Computed values

hybrid DFT (HSE06) predicts that antifluorite Rb2Se (Fm-3m) has a calculated direct band gap of 2.98 eV.

DFT (r2SCAN) predicts that the (201) surface plane of lutetium pyrosilicate (Lu2Si2O7) (P43212, No. 96) (remark: perhaps lowered by a distortion) has a surface formation energy of 1.47 J m-2.

DFT (r2SCAN) gives neutral Va_Cd in Cd2Cs2O3 (P21/m, No. 11) (cadmium chemical potential at its upper limit) a formation enthalpy of 3.94 eV.

DFT (r2SCAN) gives Al2BaLa5N2 (P4/mmm, No. 123) a crystallographic density Dx of 5.49 g/cc, a formation energy ΔEcp relative to the most competing phases of 72 meV atom⁻¹, a crystal binding energy relative to isolated atoms of 4.62 eV per atom and a N(EF) of 0.48 per eV per atom.

DFT (r2SCAN) predicts that Tl6AgBa14F46 (P-3) has a calculated E_gap of 0.00 eV.

DFT (r2SCAN) predicts that Er2OsPd (Fm-3m) has a crystallographic density Dx of 13.44 g/cc, a formation energy ΔEcp relative to the most competing phases of 31 meV atom⁻¹ and a N(EF) of 0.31 per eV per atom.

DFT (r2SCAN) gives AuC3Ta4 (P63/mmc, No. 194) a crystallographic density Dx of 15.37 g/cc, a formation energy ΔEcp relative to the most competing phases of 28 meV atom⁻¹, a crystal binding energy relative to isolated atoms of 7.82 eV per atom and a N(EF) of 0.41 per eV per atom.

DFT (r2SCAN) predicts that Cu6Dy4S9 (P-3m1, No. 164) has an electronic contribution to the dielectric constant from r2SCAN of 7.94.

r2SCAN+rVV10 gives Mg2O3Zn (Cmc21, No. 36) a cell volume per atom of 11.7 Å3/atom.

DFT (r2SCAN) predicts that the (100) surface of VAl14 (P42/mnm) has a workfunction of 4.03 eV.

r2SCAN+rVV10 predicts that the (110) surface plane of H3LiO6Sn2 (Pmn21, No. 31) has a surface formation energy of 1.04 J m-2.

DFT (r2SCAN) predicts that C4NTa5 (R3m, No. 160) has a magnetic moment per atom of 0.00 μB per atom.

DFT-PBEsol gives Ni2SY2 (R-3m, No. 166) a K0 of 101 GPa.

r2SCAN+U gives Fe8O48SbY23 (P1, No. 1) an E_f of -3.31 eV per atom.

r2SCAN+rVV10 gives NiRu8Sb8Zn7 (Fm-3m, No. 225) a shear elastic modulus of 72 GPa and a Young's modulus E of 184 GPa.

DFT (r2SCAN) predicts that rutile hafnium oxide has a cell volume per atom of 12.5 Å3/atom. As measured, HfO2 (P21/c) has a volume of 11.53 Å³/atom (diffraction).